According to PET-OMat-S (machine-learned potential), rhombohedral B3 Ga4 N6 Sb1 (#160) (remark: without LO-TO splitting) has a top zone-centre optical mode of 1090 cm⁻¹.
According to SevenNet-0 (machine-learned potential), K2CN2 (I4/mmm) (remark: without LO-TO splitting) has a top zone-centre optical mode of 2003 cm⁻¹.
In experiments on SiO2 (rutile (stishovite), P42/mnm), the highest zone-centre phonon is 967 cm⁻¹ (Raman scattering). At the DFT-PBEsol level, fluorite-type SiO2 (Fm-3m) (remark: without LO-TO splitting) shows a top zone-centre optical mode of 608 cm⁻¹.
At the PET-OMat-S (machine-learned potential) level, tetragonal Ag1 Al1 Li1 S4 Tl1 (#82) (remark: without LO-TO splitting) shows a top zone-centre optical mode of 406 cm⁻¹.
According to SevenNet-0 (machine-learned potential), tetragonal Mn3 Ni4 Pt1 (#139) (remark: doubtful: it relaxed to a cell whose proportions differ from the given one's by over 8%; without LO-TO splitting) has a top zone-centre optical mode of 262 cm⁻¹.
At the CHGNet 0.3.0 (machine-learned potential) level, orthorhombic Ge1 Ni1 O3 (#63) (remark: without LO-TO splitting) shows a top zone-centre optical mode of 642 cm⁻¹.
According to PET-OMat-S (machine-learned potential), Mn2Fe4PtNi5 (Pmm2) (remark: without LO-TO splitting) has a top zone-centre optical mode of 272 cm⁻¹.
At the PET-OMAD-S+D3(BJ) (machine-learned potential) level, C7H5As (Pc) (remark: without LO-TO splitting) shows a top zone-centre optical mode of 3250 cm⁻¹.
At the MACE-MPA-0 (machine-learned potential) level, trigonal F6 Mn1 Na1 V1 (#149) (remark: without LO-TO splitting) shows a top zone-centre optical mode of 485 cm⁻¹.
According to SevenNet-l3i5 (machine-learned potential), rhombohedral Ca1 O8 S2 Sr1 (#148) (remark: without LO-TO splitting) has a top zone-centre optical mode of 1104 cm⁻¹.
According to DFT-PBEsol, rhombohedral LaAlO3 (#167) (remark: without LO-TO splitting) has a top zone-centre optical mode of 755 cm⁻¹.
At the MACE-MPA-0 (machine-learned potential) level, In3BNAs3 (R3m) (remark: without LO-TO splitting) shows a top zone-centre optical mode of 600 cm⁻¹.
When ZrC (Fm-3m) is measured, the zone-centre TO phonon is 13 THz, or 434 cm⁻¹ (zone-centre optical mode, TO and LO not distinguished). According to PET-OMat-S (machine-learned potential), rock-salt ZrC (Fm-3m) (remark: without LO-TO splitting) has a top zone-centre optical mode of 360 cm⁻¹.
At the MACE-MPA-0 (machine-learned potential) level, Ag3AuZn2O8 (P-1) (remark: without LO-TO splitting) shows a top zone-centre optical mode of 551 cm⁻¹.
At the PET-MAD-S 1.6 (machine-learned potential) level, RaHg2P2 (P-3m1) (remark: without LO-TO splitting) shows a top zone-centre optical mode of 234 cm⁻¹.
At the HSE06+D3(BJ) level, monoclinic C3H6N2S (#14) (at p = 1 GPa) (remark: doubtful: the cells may differ in a second way, such as a distortion that only some of them made, so their differences needn't come from the stated change; without LO-TO splitting) shows a top zone-centre optical mode of 3592 cm⁻¹.
According to PET-OMat-S (machine-learned potential), Ga2B2As3Sb (P3m1) (remark: without LO-TO splitting) has a top zone-centre optical mode of 606 cm⁻¹.
According to PET-MAD-S 1.6 (machine-learned potential), HfZr5C3N3 (Cm) (remark: without LO-TO splitting) has a top zone-centre optical mode of 682 cm⁻¹.
At the DFT-PBEsol level, monoclinic Fe8 Ni1 Pt3 (#10) (remark: without LO-TO splitting) shows a top zone-centre optical mode of 284 cm⁻¹.
At the EAM (force field) level, tetragonal Fe2 Pt1 W1 (#119) (remark: without LO-TO splitting) shows a top zone-centre optical mode of 238 cm⁻¹.
According to DFT-PBEsol, monoclinic Mg3 N4 Pb1 Sr1 (#8) (remark: without LO-TO splitting) has a top zone-centre optical mode of 645 cm⁻¹.
At the vdW-DF-cx level, rhombohedral Al1 Cd1 Sb1 Se1 (#160) (remark: without LO-TO splitting) shows a top zone-centre optical mode of 338 cm⁻¹.
According to CHGNet 0.3.0+D3(BJ) (machine-learned potential), monoclinic C5H10N2O6 (#4) (at p = 6 GPa) (remark: without LO-TO splitting) has a top zone-centre optical mode of 3491 cm⁻¹.
At the PET-OMAD-S+D3(BJ) (machine-learned potential) level, C4H4N8O2 (P21/c) (at 4.5 GPa) (remark: without LO-TO splitting) shows a top zone-centre optical mode of 3211 cm⁻¹.
According to PET-OMat-S (machine-learned potential), In6Al2O (Fm-3m) (remark: without LO-TO splitting) has a top zone-centre optical mode of 160 cm⁻¹.
At the DFT-PBEsol level, monoclinic Bi1 Ca2 O6 Sb1 (#12) (remark: without LO-TO splitting) shows a top zone-centre optical mode of 666 cm⁻¹.
At the EAM (force field) level, monoclinic Co1 Fe1 Pd4 Pt10 (#12) (remark: without LO-TO splitting) shows a top zone-centre optical mode of 219 cm⁻¹.
At the DFT-PBEsol level, orthorhombic Ca1 Cu1 La1 S1 Se2 (#63) (remark: without LO-TO splitting) shows a top zone-centre optical mode of 271 cm⁻¹.
At the MACE-MPA-0 (machine-learned potential) level, rhombohedral Ca2 O6 Pb1 Ta1 (#146) (remark: without LO-TO splitting) shows a top zone-centre optical mode of 706 cm⁻¹.
At the DFT-PBEsol level, HfZrZn12In2 (I4/mmm) (remark: without LO-TO splitting) shows a top zone-centre optical mode of 221 cm⁻¹.
According to DFT-r2SCAN, rock-salt CrC (-3% (001) biaxial strain) (remark: doubtful; without LO-TO splitting) has a top zone-centre optical mode of 569 cm⁻¹.
According to DFT-HSE06, V2CO (P63/mmc) (remark: without LO-TO splitting) has a top zone-centre optical mode of 801 cm⁻¹.